{"formula": "ordered CuGaSe0.5S1.5", "sg": "No. 5", "xc": "HSE06", "calculated direct band gap [eV]": 1.94, "calculated Eg (with SOC) [eV]": 1.93, "D_calc [g cm⁻³]": 4.65, "energy above the convex hull of competing phases [meV/atom]": 5, "measured": "CuGaSe0.5S1.5 (alloy, I-42d): optical gap 2.14 eV (temperature not clearly stated, probably 77 K, absorption), band gap 2.29 eV (experimental value quoted from Samanta)"}
{"formula": "Li5NbO5", "sg": "C2/m", "xc": "HSE06", "calculated bandgap [eV]": 5.46}
{"formula": "CuMgInTe3", "sg": "C2221", "case": "temperature: 300, mass of: Mg, mass: 89.0", "xc": "Boltzmann equation in r²SCAN, with Mg's mass set to 89", "relative coherence contribution to the lattice thermal conductivity at 300 K (BTE, r2SCAN, one element's mass changed) [%]": 2.48, "four-phonon scattering fraction for heat-carrying modes at 300 K from the Boltzmann transport equation with r2SCAN and an altered atomic mass for one element [%]": 16.2, "phonon MFP at 50% κL accumulation at 300 K from the r2SCAN BTE with the atomic mass of one element modified [nm]": 134.9, "BTE-calculated LTC along the a axis at 300 K using r2SCAN with one element assigned a different mass [W/(m K)]": 5.16, "r2SCAN lattice thermal conductivity κ_lat in the b direction at 300 K from the Boltzmann transport equation with one element's mass altered [W/(m K)]": 6.29, "lattice thermal conductivity along the c axis at 300 K (BTE, r2SCAN, one element's mass modified) [W/(m K)]": 6.53}
{"formula": "YAlSe3", "sg": "No. 62", "xc": "r2SCAN", "D_calc [g cm⁻³]": 4.90, "energy above the convex hull of competing phases [meV/atom]": 98, "cohesive energy Ec [eV atom⁻¹]": 4.56}
{"formula": "PtTe5", "sg": "P21/m", "xc": "r2SCAN", "ΔHf [eV atom⁻¹]": -0.17}
{"formula": "Sr2Co(BO3)2", "sg": "No. 12", "xc": "a learned potential, harmonic, on a structure that the potential relaxed and DFT didn't", "frequency of the softest zone-centre optic mode with a machine-learning interatomic potential (negative when imaginary) [cm^-1]": 114, "highest Γ-point phonon frequency without LO-TO splitting (machine-learning potential) [cm^-1]": 1273, "minimum phonon frequency over cell-doubling q-points with a machine-learned interatomic potential (negative values denote imaginary frequencies) [cm^-1]": 69, "most negative phonon frequency (MLIP, 0 if no imaginary modes) [cm^-1]": 0, "MLIP maximum phonon frequency [cm^-1]": 1386, "first moment of the normalised phonon DOS from a machine-learned potential [cm^-1]": 467}
{"formula": "AgZn2GaSe4", "sg": "No. 121", "xc": "AMSET without the carriers' screening of phonons (r²SCAN's bands fitted to HSE06's, with spin-orbit coupling)", "ratio of POP to total scattering rate for holes in the pristine crystal at T = 600 K [%]": 95, "AMSET p-type PF_best/PF_worst at 600 K and the optimal doping for the best axis": 1.0, "maximum p-type power factor along the best axis at 600 K from AMSET [μW/(cm K²)]": 11.0, "hole conductivity σp from AMSET (10¹⁹ holes/cm³, 600 K) [S/cm]": 18, "hole drift mobility μ computed using AMSET at a carrier density of 10¹⁹ cm⁻³ and 600 K [cm²/Vs]": 11}
{"formula": "MgGa2S4", "sg": "No. 166", "xc": "ensemble Monte Carlo (on r²SCAN's valleys corrected by HSE06)", "electron velocity roll-off from the peak field Ep to 2E_p [%]": 22, "maximum electron drift velocity [10⁷ cm/s]": 1.709, "electric field to reach 90% of the maximum electron drift velocity [kV/cm]": 67, "MC-simulated electron mobility μn along the applied field [cm²/Vs]": 360, "electron peak-velocity field [kV/cm]": 93, "average electron energy at 100 kV/cm [eV]": 0.251}
{"formula": "In2Te(10-10) surface", "sg": "No. 164", "xc": "r²SCAN+rVV10", "vacuum work function [eV]": 3.89}
{"formula": "cadmoindite (CdIn2S4)", "xc": "r2SCAN", "average volume per atom [Å³/atom]": 23.2, "measured": "volume 22.48 Å³/atom (diffraction)"}
{"formula": "Sc2TeSe2", "sg": "No. 71", "xc": "phonons at Γ and the response to a field (r²SCAN)", "ε_static as supplied to AMSET": 20.8, "effective POP energy [meV]": 33}
{"formula": "Ga2GeSe", "sg": "No. 122", "xc": "HSE06", "calculated direct band gap [eV]": 1.20, "calculated Eg (with SOC) [eV]": 1.09}
{"formula": "chalcopyrite CuAlS2", "sg": "I-42d", "case": "temperature: 600, carriers: electrons, doping: 19", "xc": "r2SCAN", "AMSET electron mobility along the second-best axis at 600 K [cm²/Vs]": 64, "relative contribution of polar optical phonons to electron scattering in the pure crystal at 600 K [%]": 95, "Fröhlich scattering rate for electrons in the pristine material at 600 K [per ps]": 65.2, "AMSET-calculated mobility at 600 K for an electron concentration of 10¹⁹ cm⁻³ [cm²/Vs]": 37, "electrical conductivity σ calculated with AMSET for 10¹⁹ cm⁻³ electron doping at 600 K [S/cm]": 59, "AMSET power factor at 600 K and optimal electron doping along the most favourable axis [μW/(cm K²)]": 25.1}
{"formula": "NaCu(SO4)F", "sg": "No. 15", "xc": "r2SCAN", "ΔE (1st peak − 1st inflection point) [eV]": 2.0}
{"formula": "Cu2ZnSiTeS3", "sg": "No. 8", "xc": "r²SCAN+rVV10", "total magnetic moment per atom [Bohr magnetons per atom]": 0.00}
{"formula": "Tl2SeCl6", "sg": "No. 225", "xc": "HSEsol", "calculated bandgap [eV]": 3.17}
{"formula": "Ti3Mn", "sg": "No. 71", "xc": "r²SCAN+DMFT at 600 K with a fixed double counting, paramagnetic, with an assumed rate for phonons", "remark": "with mostly assumed scattering", "ρ_DMFT(600 K) [μΩ·cm]": 51, "Seebeck coefficient S at T = 600 K from dynamical mean-field theory [uV/K]": 11.9}
{"formula": "AgNb2Te4", "sg": "No. 6", "xc": "r²SCAN+rVV10", "incompressibility [GPa]": 56}
{"formula": "RhSbAs", "sg": "No. 14", "case": "bands: hse06, direction: fastest, kelvin: 300, field: 100, length: 50, height: 0.085", "xc": "ensemble Monte Carlo (on r²SCAN's valleys corrected by HSE06, with an input set by hand)", "remark": "with an input chosen by hand", "MC-simulated electron mobility μn along the applied field [cm²/Vs]": 510}
{"formula": "AgMg2AlS4", "sg": "No. 121", "xc": "r²SCAN+rVV10", "ΔHf [eV atom⁻¹]": -1.27}
{"formula": "MoZn2Ga", "sg": "No. 123", "xc": "r2SCAN", "D_calc [g cm⁻³]": 8.60, "energy above the convex hull of competing phases [meV/atom]": 84, "cohesive energy Ec [eV atom⁻¹]": 2.91, "density of states at the Fermi level [per eV per atom]": 0.50}
{"formula": "Zr2NiGa3", "sg": "No. 8", "xc": "r2SCAN", "r2SCAN electron-phonon resistivity at 300 K in the lowest-resistivity direction [μΩ·cm]": 30.22, "r2SCAN electrical resistivity anisotropy ratio (max/min)": 1.74, "phonon-limited resistivity at 77 K from the Ziman formula (r2SCAN) [μΩ·cm]": 6.79, "temperature coefficient of the phonon-limited resistivity at 300 K in r2SCAN [% per K]": 0.358, "Drude relaxation time at 300 K (r2SCAN) [fs]": 10.9, "Drude plasma frequency calculated with r2SCAN [eV]": 3.29}
{"formula": "NaTl2MoF6", "sg": "Fm-3m", "xc": "HSE06 with independent particles", "Abbe number from the HSE06 band structure": 37.5, "HSE06 high-frequency dielectric constant in the independent-particle approximation": 2.99, "HSE06 absorption coefficient at 193 nm [per μm]": 21.701}
{"formula": "Ta3Re", "sg": "Fm-3m", "xc": "r2SCAN", "total magnetic moment per atom [Bohr magnetons per atom]": 0.00}
{"formula": "Rb2AgPS4", "sg": "P-1", "xc": "HSE06+D3", "calculated bandgap [eV]": 3.66, "measured": "band gap 2.6 eV (298 K, diffuse reflectance)"}
{"formula": "Rb3In2Sb2", "sg": "Immm", "xc": "r²SCAN+rVV10", "average volume per atom [Å³/atom]": 40.6}
{"formula": "HfTe5", "sg": "No. 63", "xc": "r²SCAN+rVV10", "G [GPa]": 13, "E [GPa]": 33}
{"formula": "HgZn2Te3", "sg": "No. 44", "case": "temperature: 300", "xc": "derived from AMSET without the carriers' screening of phonons (r²SCAN's bands fitted to HSE06's, with spin-orbit coupling), and from the phonons' Boltzmann equation (r²SCAN)", "maximum p-type thermoelectric figure of merit at 600 K (κL scaled from 300 K)": 0.505}
{"formula": "NaGaO2", "sg": "No. 33", "xc": "HSE06", "calculated direct band gap [eV]": 4.66, "calculated Eg (with SOC) [eV]": 4.65}
{"formula": "ordered ZrIn0.8Al0.2(210) surface", "sg": "No. 83", "xc": "r2SCAN", "specific surface energy [J/m2]": 1.44}
{"formula": "LiNi2Si(331) surface", "sg": "No. 225", "case": "no spin", "xc": "r2SCAN", "specific surface energy [J/m2]": 1.51}
{"formula": "Sn4As3", "sg": "No. 166", "xc": "r²SCAN+rVV10", "D_calc [g cm⁻³]": 6.66, "energy above the convex hull of competing phases [meV/atom]": -7, "cohesive energy Ec [eV atom⁻¹]": 3.38, "density of states at the Fermi level [per eV per atom]": 0.26}